First-principles data

Crystal & Symmetry & Case & Method & Result & observed \\
\hline
ordered Ba0.5Ca0.5BiO2I & Amm2, No. 38 & - & PBEsol & calculated smallest direct gap 3.166 eV & - \\
titanium dioxide & Pna21, No. 33 & +1% uniaxial strain along [010] & HISS & calculated smallest direct gap 5.753 eV & unstrained TiO2 (anatase, I41/amd): smallest direct gap = 3.5 eV \\
potassium azide & R-3m, No. 166 & +4.5% shear strain between [1-100] and [11-20] & MVS & calculated smallest direct gap 5.321 eV & - \\
GaAl2As3 & C222 & - & r2SCAN & calculated smallest direct gap 1.779 eV & - \\
MgF2 & Pa-3 & at 2 GPa & WC & calculated smallest direct gap 7.117 eV & MgF2 (P42/mnm) at ambient pressure: band gap = 12.2 eV \\
ordered GaP0.4As0.6 & I-4m2, No. 119 & - & HSE06 & calculated smallest direct gap 1.797 eV & GaP0.4As0.6 (alloy, F-43m): band gap = 1.91 eV (300 K) \\
copper iodide & Cmme, No. 67 & - & r2SCAN+D3(BJ) & calculated smallest direct gap 1.785 eV & CuI (F-43m): band gap = 2.9 eV (298 K, direct) \\
cubic double perovskite strontium aluminum niobate & - & - & TASK & calculated smallest direct gap 3.945 eV & - \\
Ag2GeS2Te & Cmc21, No. 36 & - & HSE06 & calculated smallest direct gap 1.429 eV & - \\
Rb2CsP & Fm-3m, No. 225 & on the lattice of CsRb2As & MS2 & calculated smallest direct gap 1.323 eV & - \\
Al2SiTe & I-42d & +0.75% shear strain between [001] and [100] & HSE06 & calculated smallest direct gap 1.586 eV; strain energy per atom 0.190 meV per atom; shear component of the stress tensor 0.308 GPa & - \\
IrRbSe2 & R3m, No. 160 & on the lattice of KIrSe2 & M11 & calculated smallest direct gap 6.431 eV & - \\
Li2AgAuHfS4 & I222 & - & mBJ & calculated smallest direct gap 2.667 eV & - \\
ordered Ga0.5Al1.5NP & P3m1, No. 156 & +1.5% biaxial strain in the (0001) plane & HSE06 & calculated smallest direct gap 0.268 eV; strain energy per atom 4.612 meV per atom; average in-plane stress (tensile positive) 3.173 GPa & - \\
Al2CaB2O7 & R32, No. 155 & at 2 GPa & HSE06 & calculated smallest direct gap 6.593 eV & - \\
GaSc2N3 & I4/mmm, No. 139 & +2% biaxial strain in the (001) plane, other dimensions held & ωB97X & calculated smallest direct gap 6.428 eV & - \\
SiAsS & P-1, No. 2 & -1.2% uniaxial strain along [100] & HSE06+D3 & calculated smallest direct gap 2.654 eV; strain energy per atom 0.320 meV per atom; uniaxial normal stress (compression negative) -0.302 GPa & - \\
magnesium bromide & I-42d, No. 122 & - & HSE06 & calculated smallest direct gap 5.526 eV & MgBr2 (P-3m1): band gap = 8.2 eV \\
AgAlSTe & I212121 & on the lattice of AgGaSTe & HSE06 & calculated smallest direct gap 2.092 eV & - \\
ordered Mg0.5Cd0.25Zn0.25O & P-4m2, No. 115 & at 6 GPa & evGW0@r2SCAN & calculated smallest direct gap 3.599 eV & - \\
NbGaSr2O6 & Fm-3m, No. 225 & - & r2SCAN+D3(BJ)-ATM & calculated smallest direct gap 3.828 eV & NbGaSr2O6 (I4/m): band gap = 3.8 eV (powder, diffuse reflectance) \\
HgCu2BrCl2I & P1, No. 1 & +1.6% biaxial strain in the (001) plane, other dimensions held & HSE06 & calculated smallest direct gap 1.745 eV; strain energy per atom 1.799 meV per atom; average in-plane stress (tensile positive) 0.606 GPa & - \\
Au4H4SeS3 & Cm & -1.6% biaxial strain in the (100) plane & ωB97X & calculated smallest direct gap 6.336 eV & - \\
Al2GaAsSb2 & P3m1, No. 156 & - & HSE06 & calculated smallest direct gap 0.435 eV & - \\